Simulation summary

Ca3Zn2CdS3Se3 [P31m] by r2SCAN → energy of formation -1.5 eV per atom
cubic RbMgLaMoO₆ [No. 216] by vdW-DF-cx → energy of formation -2.8 eV per atom
tetragonal BaSrZr₂O₆ [No. 123], ε_biax = -1.5% in the (001) plane by PBE → mean electron mass 0.48 electron masses
trigonal Ca₃SiS [No. 156], P = 2 GPa by PBE+SOC → volume 27 Å³ per atom
cubic Ba₂SnTiO₆ [No. 225] by PBEsol → volume 13 Å³ per atom
orthorhombic HfTiO₄ [No. 51], ordered, space group Pmma, 100% unlike pairs by PBEsol → density 4.348 g/cm³, mean distance to the nearest neighbour 1.902 Å, lattice constant a 6.192 Å, lattice constant b 3.875 Å, lattice constant c 9.245 Å [measured: HfTiO4 (Pbcn): density 7.21 g/cm³]
monoclinic YScAlN₃ [No. 12], P = 1.5 GPa by PBE → volume 12 Å³ per atom
rhombohedral ZrTiN₂ [No. 166], P = 20 GPa by PET-OMat-S (machine-learned potential) → volume 10 Å³ per atom
CsCl-type CsI [No. 221] by HSE06@PBE → calculated smallest direct gap 4.781 eV [measured: band gap 6.3 eV (B2 (CsCl-type))]
tetragonal Mg₂Zn₃O₅ [No. 119] by LDA → hole mass (harmonic mean over directions) 0.833 m_e
8H-SiC, ε_[11̄00] = -0.5%, uniaxial by Vashishta (force field) → energy relative to the unstrained cell 0.270 meV/atom, uniaxial stress, positive in tension -1.678 GPa
8H-ZnS [No. 186], ε_[0001] = +2%, uniaxial by HSE06@PBE → calculated band gap 3.2 eV [measured: unstrained ZnS (8H, P63mc): band gap 3.83 eV]
rhombohedral AgHF₂ [No. 166] by PBE (remark: doubtful; without LO-TO splitting) → top optical phonon 1305 cm⁻¹
Sr2ZrTiO6 [Amm2], started as Amm2 by LDA (remark: doubtful) → mean electron mass 0.77 electron masses
orthorhombic ScPb₂NbO₆ [No. 25], ε_biax = -2% in the (010) plane by MACE-MPA-0 (machine-learned potential) → energy relative to the unstrained cell 6.926 meV/atom, mean in-plane stress, positive in tension -4.024 GPa
monoclinic Ge₇Si₉ [No. 6], ε_biax = -1.2% in the (010) plane by PET-OMat-S (machine-learned potential) → volume 21 Å³ per atom
orthorhombic AgCuIn₂ [No. 25] by r2SCAN → longest distance from In to its first shell of neighbours 3.406 Å
orthorhombic Ag₂CuSn [No. 31], ε_biax = -0.5% in the (001) plane by r2SCAN → volume 17 Å³ per atom
monoclinic SnGe₂O₆ [No. 5] by TPSS → calculated smallest direct gap 2.748 eV
orthorhombic Cr₃AlB₄ [No. 47], ε_[010] = -1.5%, uniaxial by SevenNet-l3i5 (machine-learned potential) → volume 9 Å³ per atom [measured: unstrained Cr3AlB4 (Pmmm): volume 8.83 Å³/atom (diffraction)]
trigonal HfNb₂N₃ [No. 164] by PBEsol → density 10.44 g/cm³, mean distance to the nearest neighbour 2.206 Å, lattice constant a 3.113 Å, lattice constant c 7.702 Å, mean distance from the Nb site to its 6 nearest neighbours 2.208 Å
monoclinic SmNi₂B₂ [No. 15] by PBE → volume 13 Å³ per atom
Ge2SSe, sheet, +4% biaxial strain in its plane by PBEsol (remark: without LO-TO splitting) → top optical phonon 323 cm⁻¹
AlB2-type TiB₂ [No. 191] by SevenNet-0 (machine-learned potential) → energy of formation -1.1 eV per atom [measured: formation enthalpy -305 kJ/mol (hexagonal)]
AuCu3-type YIn₃ by PET-MAD-S 1.6 (machine-learned potential) (remark: without LO-TO splitting) → top optical phonon 163 cm⁻¹
Ba2HfZrO6 [P4/mmm] by HSE06@PBE → calculated band gap 5.2 eV
ScInN2 [R-3m], -1.5% uniaxial strain along [0001] by HSE03 → calculated smallest direct gap 3.607 eV
InAlSb2 [R3m] by PET-MAD-S 1.6+D3(BJ) (machine-learned potential) → volume 32 Å³ per atom
hexagonal TaSi₂ [No. 181], constrained to the CrSi₂ lattice by PBEsol → density of states within about 0.2 eV of the Fermi level 0.370 states/eV per atom
cubic perovskite CaZrO₃ by PBE0 → calculated smallest direct gap 6.110 eV
hexagonal CuIn₃ [No. 194] by MACE-MPA-0 (machine-learned potential) → energy of formation 0.2 eV per atom
orthorhombic WRe₇ [No. 47], ε_[100] = -1.5%, uniaxial by SevenNet-0 (machine-learned potential) → volume 15 Å³ per atom